Calculated properties

[r2SCAN+SOC] Sc-Au-In compound Sc4Au3In [No. 166], 1.5 GPa: volume = 19.7 Å³/atom
[MACE-MPA-0 (machine-learned potential)] potassium calcium indium chloride (KCa2InCl6) [No. 146]: volume = 30.9 Å³/atom
[SCAN+rVV10] niobium diphosphide (NbP2) [No. 12]: volume = 15.9 Å³/atom
[SCAN] indium zirconium chloride (In2ZrCl6) [No. 164]: volume = 28.3 Å³/atom
[LDA] AlBP2 [No. 160], [0001] axis strained uniaxially by +1%: volume = 15.6 Å³/atom
[HSE06] beta-strontium carbodiimide: volume = 17.3 Å³/atom [measured: volume 17.12 Å³/atom (293 K, diffraction)]
[PBEsol] O3-sodium cobalt oxide [No. 166]: volume = 9.3 Å³/atom
[r²SCAN] InBSb2 [No. 160]: volume = 25.0 Å³/atom
[HSE06] rhodium palladium oxide (RhPdO2) [No. 166]: volume = 11.9 Å³/atom
[HSE06+D3(BJ)] SnPt3S8 [P-3m1]: volume = 18.1 Å³/atom
[r2SCAN+rVV10] Cd2Mg3S3Se2 [No. 44]: volume = 24.8 Å³/atom
[r²SCAN] W-Co-Pt compound WCoPt [No. 44]: volume = 13.6 Å³/atom
[r²SCAN] magnesium yttrium oxide (MgY3O) [No. 221]: volume = 22.6 Å³/atom
[PBEsol+D3(BJ)] calcium lanthanum tin oxide (CaLa2SnO6) [No. 146]: volume = 14.1 Å³/atom
[PET-MAD-S 1.6 (machine-learned potential)] Sn5GeSi3C [No. 8]: volume = 24.9 Å³/atom
[MACE-MPA-0 (machine-learned potential)] sodium lithium hafnium oxide (Na2Li2HfO4) [No. 12]: volume = 12.4 Å³/atom